Simulation summary

trigonal SrMg₂Sb₂ (P3̄m1, no. 164) by PET-OMAD-S (machine-learned potential) => volume per atom 29.5 Å³ per atom; vs experiment: volume 29.96 Å³/atom (diffraction)
rhombohedral BaTiO3 (R3m), +1% biaxial strain in the (0001) plane by PET-OMAD-S+D3(BJ) (machine-learned potential) => volume per atom 12.6 Å³ per atom; vs experiment: unstrained BaTiO3 (R3m): volume 12.83 Å³/atom (diffraction)
brucite MgH₂O₂, +0.5% axial strain in the [112̄0] direction by PBE+D3(BJ) => volume per atom 7.9 Å³ per atom; vs experiment: unstrained MgH2O2 (P-3m1): volume 8.20 Å³/atom (diffraction)
alpha-Sn (Fd-3m) by r2SCAN meta-GGA => volume per atom 35.4 Å³ per atom; vs experiment: volume 34.19 Å³/atom (diffraction)
trigonal ordered Sc₀.₅Al₀.₅N (P3m1, no. 156), +1.6% isotropic strain within the (0001) plane by PW91 => volume per atom 12.7 Å³ per atom
CaF2-type PtGa₂ by PET-OMAD-S (machine-learned potential) => volume per atom 17.3 Å³ per atom; vs experiment: volume 17.21 Å³/atom (diffraction)
cubic LiHgN (F4̄3m, no. 216) by DFT-LDA => volume per atom 12.9 Å³ per atom
trigonal WSiC₂ (P3m1, no. 156) by PET-OMAD-S (machine-learned potential) => volume per atom 11.5 Å³ per atom
Y2C (R-3m), -2% biaxial strain in the (0001) plane by DFT (PBEsol) => volume per atom 21.6 Å³ per atom; vs experiment: unstrained Y2C (R-3m): volume 22.71 Å³/atom (diffraction)
α-magnesium hydride (P4₂/mnm, no. 136) by MACE-MPA-0+D3(BJ) (machine-learned potential) => volume per atom 9.7 Å³ per atom; vs experiment: volume 10.27 Å³/atom (diffraction)
W2NbCN2 (P3m1) by DFT (PBE) => volume per atom 10.6 Å³ per atom
L10 PtZn, at 5 gigapascals by r2SCAN meta-GGA => volume per atom 13.9 Å³ per atom; vs experiment: PtZn (P4/mmm) at ambient pressure: volume 14.40 Å³/atom (diffraction)
cubic InB₃P₄ (P4̄3m, no. 215) by rSCAN => volume per atom 14.8 Å³ per atom
trigonal Nb₂TaC₃ (P3̄m1, no. 164) by DFT (PBEsol) => volume per atom 11.0 Å³ per atom
hexagonal lithium peroxide, at 6 gigapascals by BLYP+D3(BJ) => volume per atom 7.3 Å³ per atom; vs experiment: LiO (P63/mmc) at ambient pressure: volume 8.47 Å³/atom (diffraction)
ZnCd3S4 (P-43m) by DFT (PBE) => volume per atom 24.3 Å³ per atom